Simulation summary

cubic SrNbO3, +1% biaxial strain in the (001) plane / DFT-PBEsol / average DOS within approximately ±0.2 eV of the Fermi level: 0.242 states/eV per atom / strain energy: 2.958 meV/atom / mean in-plane stress (negative in compression): 3.814 GPa
scheelite-type NaO4I, -1% biaxial strain in the (001) plane / PET-OMAD-S (machine-learned potential) / atomic volume: 14 Å³/atom [measured: unstrained NaO4I (I41/a): volume 14.18 Å³/atom (diffraction)]
NaAu3ZrSe2S2 (Cmm2) / DFT-PBEsol / extinction coefficient κ (λ = 193 nm): 1.364
ZrCo5NiGe6 (Cmm2), +1% biaxial strain in the (010) plane / v2-sregTM / average DOS within approximately ±0.4 eV of the Fermi level: 0.664 states/eV per atom / spin polarization near the Fermi level: 8.17 % / largest atomic spin magnetic moment: 0.313 μB